HSEsol gives ZrTaSnS₆ (space group Cm) a theoretical band gap of 0.00 eV.

r2SCAN gives W₂AlC (space group P6₃/mmc) a density of 12.81 g/cm³, a mean distance to the nearest neighbour of 2.286 Å, a lattice constant a of 2.985 Å, a lattice constant c of 13.66 Å and a mean distance from the W site to its 3 nearest neighbours of 2.122 Å.

PET-MAD-S 1.6+D3(BJ) (machine-learned potential) predicts that Ca3SbBrCl2 (space group P4/mmm) has a lowest optical phonon at the zone centre (negative if imaginary) of 43.35 cm⁻¹.

HSE06 gives AlB₄N₃As₂ (space group R3m) (remark: doubtful: it includes the strain energy of another functional's geometry) a formation energy of -0.24 eV/atom.

r2SCAN+D3(BJ) gives TiSOCl₆ (space group P1̄) (-1% biaxial strain in the (001) plane) a longest distance from S to its first shell of neighbours of 1.460 Å and a strain normal to the (001) plane of 0.829 %.

TM gives Rb₂InAsBr₆ (space group R3̄) a formation energy of -1.19 eV/atom.

MACE-MPA-0 (machine-learned potential) gives HfMnCrO₆ (space group P312) a bulk modulus of 195 GPa.

MS2 gives CrCu₂ (space group I4/mmm) (remark: not the ground state; doubtful) a density of states within about 0.2 eV of the Fermi level of 0.826 states/eV per atom and a mean Fermi velocity of 3.459 10⁵ m/s.

HISS predicts that 1T-TiTe2 (space group P-3m1) has a theoretical band gap of 0.00 eV. As measured, TiTe2 (P-3m1) has a band gap of 0 eV (metallic, no gap).

r2SCAN gives Ga3AlN4 (space group Cm) a volume of 11.2 Å³/atom.

PBEsol gives TiFeSn (space group P6₃/mmc) a formation energy of -0.25 eV/atom.

PBEsol gives FePSe (space group P2₁/c) (+1.5% uniaxial strain along [001]) (remark: doubtful: the gap is so narrow that the bands may be inverted) a hole mass (harmonic mean over directions) of 0.928 m_e.

HSE06 gives In8Al2P8BiSb (space group Pm) a theoretical band gap of 0.54 eV.

PBEsol+D3 predicts that wurtzite zinc telluride (space group P6₃mc) has a hole mass (harmonic mean over directions) of 0.215 m_e. Measurements on ZnTe (zincblende, F-43m) find a hole mass of 0.65 m_e (300 K).

RS-DDH gives scheelite-type yttrium orthovanadate (space group I4₁/a) (+1.2% biaxial strain in the (100) plane) a theoretical smallest direct gap of 4.814 eV. Measurements on unstrained YVO4 (I41/amd) find a band gap of 3.8 eV.

RPA@r2SCAN gives AlB₂N₂P (space group P3m1) a formation energy of -0.69 eV/atom.

PBEsol predicts that TiAg (space group P4/mmm) has a density of states within about 0.2 eV of the Fermi level of 1.198 states/eV per atom, a mean Fermi velocity of 3.941 10⁵ m/s, a shear modulus (Hill average) of 40.49 GPa, a Young's modulus (Hill average) of 109.9 GPa, an elastic constant C11 of 158.6 GPa and an elastic constant C12 of 112.2 GPa.

HSE06 gives MnFe2Co4Pt2 (space group P3m1) a density of states within about 0.2 eV of the Fermi level of 0.324 states/eV per atom, a spin polarisation near the Fermi level of -23.40 % and a largest spin moment on one atom of 3.668 μB.

PBEsol gives SnHgZn₂S₄ (space group I4̄2m) (-3% biaxial strain in the (001) plane) a hole mass (harmonic mean over directions) of 1.211 m_e, an energy relative to the unstrained cell of 7.220 meV/atom and a mean in-plane stress, positive in tension of -1.623 GPa.

PBEsol predicts that V₃Al (space group P6₃/mmc) has a volume of 13.6 Å³/atom.

evGW0@r2SCAN gives GaBP2 (space group P-4m2) (on the lattice of GaBAs2) a theoretical smallest direct gap of 1.902 eV.

r2SCAN gives Ruddlesden–Popper Sr3V2O7 (space group I4/mmm) (+3.6% uniaxial strain along [100], other dimensions held) a mean distance to the nearest neighbour of 2.105 Å, a shortest distance from Sr to its first shell of neighbours of 2.535 Å and a longest distance from Sr to its first shell of neighbours of 2.778 Å.

PBEsol gives Li₄Ga₂Al₂Se₃S₅ (space group P1) a formation energy of -1.08 eV/atom.

RPA@PBEsol gives ZnNi3 (space group I4/mmm) (remark: doubtful: it includes the strain energy of another functional's geometry) a formation energy of -0.11 eV/atom.